Calculated properties

AlGa3N4 (Pm) was studied in PET-OMat-S (machine-learned potential), where its volume per atom equals 11.5 Å^3/atom. Within r2SCAN meta-GGA, CoNbSi2 (Pmmm) is found to have a volume per atom of 13.0 Å^3/atom. Within PBE+D3(BJ), rock-salt potassium bromide (Fm-3m) is found to have a volume per atom of 35.4 Å^3/atom. In the lab, it shows a volume of 35.69 Å³/atom (diffraction). Pb3Se2Te (C2/m) (+1% biaxial strain in the (001) plane) was studied in GFN1-xTB (tight binding), where its volume per atom equals 27.5 Å^3/atom. 19H-silicon carbide was studied in DFT (PBEsol), where its volume per atom equals 10.3 Å^3/atom. Experiment gives it a volume of 10.34 Å³/atom (diffraction). FePbCO2 (P4/mmm) was studied in rev-vdW-DF2, where its volume per atom equals 11.7 Å^3/atom. Within PBE+D3(BJ), ZnSiN2 (zinc silicon nitride) (P-6m2) is found to have a volume per atom of 11.5 Å^3/atom. TiPbSr2O6 (P4mm) was studied in DFT (PBEsol), where its volume per atom equals 14.0 Å^3/atom. Within DFT (PBE), SrGeTeS6 (P-31m) is found to have a volume per atom of 25.6 Å^3/atom. Within PET-OMAD-S (machine-learned potential), Hf2Zr2NbN5 (I4/mmm) (at 10 GPa) is found to have a volume per atom of 11.0 Å^3/atom. Within DFT (PBE), PbSi4C5 (I-4m2) is found to have a volume per atom of 11.9 Å^3/atom. Zn2SSe (P-4m2) was studied in DFT (PBE), where its volume per atom equals 21.8 Å^3/atom. PtSiCSn (P3m1) (+1.5% biaxial strain in the (0001) plane) was studied in optB88-vdW, where its volume per atom equals 17.2 Å^3/atom. Within r2SCAN meta-GGA, As2Pb2O7 (Fd-3m) is found to have a volume per atom of 12.4 Å^3/atom. Within PBEsol+D3(BJ), alpha-magnesium chloride (+1% biaxial strain in the (0001) plane) is found to have a volume per atom of 21.1 Å^3/atom. In the lab, unstrained MgCl2 (R-3m) shows a volume of 21.88 Å³/atom (diffraction). Within PET-OMat-S (machine-learned potential), Ru2MoTiN2 (P4mm) is found to have a volume per atom of 12.0 Å^3/atom.